DFT results

CuPt4Ba2As3 [P-4m2, #115]
functional: r2SCAN
average interband dielectric loss factor ε″ over the 800–2500 nm band: 18

NpTl2CsI8 [P-1, #2]
functional: r²SCAN+U
Bader volume averaged over Cs sites: 43.5 Å^3
Bader volume averaged over Tl sites: 33.8 Å^3
Bader volume averaged over Np sites: 21.2 Å^3
Bader volume averaged over I sites: 50.6 Å^3

Nb4Ba4O11 [P4/mmm, #123]
functional: r2SCAN
maximum ρλ over the transport axes: 76.5 ×10⁻¹⁶ Ω m²

Na5IBr4 [I4/mmm, #139]
functional: r²SCAN shifted to the HSE06 gap + SOC
direct absorption edge (α = 1 μm⁻¹): 4.92 eV
calculated absorption onset energy minus bandgap: 0.25 eV
direct absorption edge (α = 10 μm⁻¹): 6.11 eV
589 nm absorption coefficient due to k-conserving transitions: 0.00 per μm
ideal PCE at 0.5 μm absorber thickness (direct transitions only): 0.0 %

Gd2FeCo2 [Immm]
functional: r2SCAN
N(EF): 0.71 per eV per atom

AlNb4GeC2 [P-6m2, #187]
functional: r2SCAN
principal component of the electric field gradient at the aluminum site: -4.22 ×10²¹ V/m²
EFG asymmetry parameter η at the Al site: 0.00
Al NQCC (absolute value): 15.0 MHz
highest-frequency Al NQR line: 4.49 MHz
principal component of the electric field gradient at the germanium site: -15.1 ×10²¹ V/m²
EFG asymmetry parameter η at the Ge site: 0.00

NbMnSr2O6 [I4/mmm, #139]
functional: r²SCAN+U
calculated electronic band gap: 0.8 eV

RbNiPu2Se4 [Cmcm]
functional: r²SCAN+rVV10
net spin moment: 0.0 μB/atom

Cu2Fe7Y3 [R-3m, #166]
functional: r2SCAN
mean Bader charge on yttrium atoms: 1.51 e
mean Bader charge on iron atoms: -0.47 e
mean Bader charge on copper atoms: -0.63 e

TaZr2C2 [C2/c, #15]
functional: r2SCAN
400–700 nm absorption cross section per volume of a sphere in water in the small-particle limit: 15 μm²/μm³
700–1350 nm absorption cross section per volume of a sphere in water in the small-particle limit: 6.6 μm²/μm³

Y3Rh9GeB2 [P-3m1]
functional: r2SCAN
principal component of the electric field gradient at the germanium site: -1.20 ×10²¹ V/m²
EFG asymmetry parameter η at the Ge site: 0.00
Ge NQCC (absolute value): 5.69 MHz
highest-frequency Ge NQR line: 0.949 MHz
principal component of the electric field gradient at the boron site: 0.00 ×10²¹ V/m²

Ir2BaP2 [P3221, #154]
functional: r2SCAN
average volume per atom: 20 Å³/atom
measured: Ir2BaP2 (I4/mmm): volume 19.58 Å³/atom (diffraction)